Calculated properties

[HSE] K2AlF5 (P4/mmm): volume = 16.6 Å^3/atom [experiment: volume 16.45 Å³/atom (diffraction)]
[MACE-MPA-0 (machine-learned potential)] N4SiSnZn2 (I-4): volume = 12.2 Å^3/atom
[rev-vdW-DF2] MgPd2Zn3 (P6/mmm): volume = 16.2 Å^3/atom
[LDA] HKSn (Ama2): volume = 24.9 Å^3/atom